{"compound": "cubic strontium fluoride", "space_group": "Fm3̄m", "method": "DFT (r2SCAN)", "V/N [Å3/atom]": 16, "experiment": "volume 15.54 Å³/atom (diffraction)"}
{"compound": "AgSnO(PO4)", "space_group": "C2/c", "method": "DFT (r2SCAN)", "V/N [Å3/atom]": 12}
{"compound": "sodalite-type Li₄Be₃(PO₄)₃Br", "method": "DFT (r2SCAN)", "V/N [Å3/atom]": 11}
{"compound": "BaMg₃(CO₃)₄", "space_group": "R32", "method": "DFT (r2SCAN)", "V/N [Å3/atom]": 11}